Calculated properties

* GeInSb$_3$Te$_7$ (P3m1, no. 156): LDA density of states within about 0.4 eV of the Fermi level 0.214 states/eV per atom
* VNb$_4$ZrN$_6$ (P3m1, no. 156), lattice parameters set to RuNb$_4$VN$_6$ values: PBEsol density of states within about 0.4 eV of the Fermi level 0.524 states/eV per atom
* Mo$_2$WTiSi$_8$ (I$\bar{4}$m2, no. 119): AM05 formation energy -0.6 eV per atom
* ordered In$_{0.5}$Al$_{0.5}$N (P3m1, no. 156), +0.5% [0001] uniaxial strain: PBEsol (remark: without LO-TO splitting) highest zone-center phonon frequency 702 cm⁻¹
* ordered Hg$_{0.5}$Zn$_{0.5}$Se (P3m1, no. 156): LDA formation energy -0.4 eV per atom
* HfZrS3O (Pm): MACE-MPA-0 (machine-learned potential) energy relative to the Amm2 order -13.20 meV/atom
* CuCo$_2$Li$_3$O$_6$ (C2/m, no. 12): LDA+U (remark: doubtful) largest spin moment on one atom 2.793 μB
* ideal β-cristobalite silica, +1.2% [111] uniaxial strain: LDA theoretical band gap 6.5 eV [measured: unstrained SiO2 (quartz, P3121): band gap 9.0 eV (approximate)]
* ordered Ge$_{0.2}$Sn$_{0.8}$S$_{0.4}$Te$_{0.6}$ (I4mm, no. 107), pressurized to 1 GPa: r2SCAN lattice constant a 4.301 Å, lattice constant c 30.60 Å, density 5.835 g/cm³, mean distance to the nearest neighbour 2.800 Å, shortest distance from Te to its first shell of neighbours 2.956 Å, longest distance from Te to its first shell of neighbours 3.613 Å
* SnSi2GeO8 (C2), +3.6% uniaxial strain along [010], other dimensions held: HSE06 theoretical smallest direct gap 5.311 eV
* ordered LiTa$_{0.5}$Nb$_{0.5}$O$_3$ (R3, no. 146), biaxially strained by +2.25% in the (10$\bar{1}$0) plane: MACE-MPA-0 (machine-learned potential) volume 12 Å³ per atom
* ordered Y$_5$Ge$_{1.5}$Si$_{1.5}$ (P$\bar{6}$2m, no. 189): PET-OMAD-S (machine-learned potential) volume 24 Å³ per atom
* ordered Ge$_{1.5}$Si$_{1.5}$N$_4$ (Pm, no. 6): PBEsol theoretical smallest direct gap 3.297 eV
* CrVP2 (P-3m1), on the lattice of CrVAs2: PBEsol density of states within about 0.2 eV of the Fermi level 0.730 states/eV per atom, mean Fermi velocity 2.521 10⁵ m/s, spin polarisation near the Fermi level 6.07 %, largest spin moment on one atom 2.355 μB
* InBi (indium bismuthide) (Fm$\bar{3}$m, no. 225): CHGNet 0.3.0 (machine-learned potential) volume 33 Å³ per atom [measured: InBi (P4/nmm): volume 29.88 Å³/atom (diffraction)]
* VMnP$_2$ (Pmn2$_1$, no. 31), -2% [100] uniaxial strain: PBEsol lattice constant a 3.011 Å, lattice constant b 5.305 Å, lattice constant c 5.958 Å, density 5.857 g/cm³, mean distance to the nearest neighbour 2.303 Å, shortest distance from V to its first shell of neighbours 2.296 Å
* SnMn$_3$ (P6$_3$/mmc, no. 194), biaxially strained by +1.6% in the (0001) plane: PBE (remark: doubtful) density of states within about 0.2 eV of the Fermi level 0.909 states/eV per atom, spin polarisation near the Fermi level 1.71 %
* HfTa$_2$Si$_6$ (C222, no. 21): PET-OMat-S (machine-learned potential) lowest optical phonon at the zone centre (negative if imaginary) 92.74 cm⁻¹
* CdZnSeS (Pmm2), -1% biaxial strain in the (001) plane: MACE-MPA-0 (machine-learned potential) energy relative to the unstrained cell 0.840 meV/atom, mean in-plane stress, positive in tension -0.551 GPa
* Ba (P63/mmc): PBEsol volume 59 Å³ per atom [measured: Ba (Im-3m): volume 63.44 Å³/atom (300 K, diffraction)]
* TaPb$_2$ScS$_6$ (Fm$\bar{3}$m, no. 225): PBEsol density 6.098 g/cm³, mean distance to the nearest neighbour 2.599 Å, lattice constant a 9.680 Å, mean distance from the S site to its 2 nearest neighbours 2.420 Å
* zincblende boron phosphide (F$\bar{4}$3m, no. 216), -4.5% biaxial strain in (111), no Poisson relaxation: PBEsol mean distance to the nearest neighbour 1.889 Å, shortest distance from B to its first shell of neighbours 1.889 Å, longest distance from B to its first shell of neighbours 1.931 Å
* AlB$_3$N$_2$As$_2$ (R3m, no. 160): PBEsol density of states within about 0.2 eV of the Fermi level 0.040 states/eV per atom
* Ni$_6$Ca$_2$P$_5$ (I4/mmm, no. 139), +3% [001] uniaxial strain: PBEsol mean transverse strain -0.813 %